Simulation summary

1. hexagonal GaTe in P63/mmc, sheet, 2 layers: r2SCAN+D3(BJ) calculated bandgap 1.10 eV [measured: GaTe (P63/mmc): smallest direct gap = 1.45 eV (film, optical transmission)]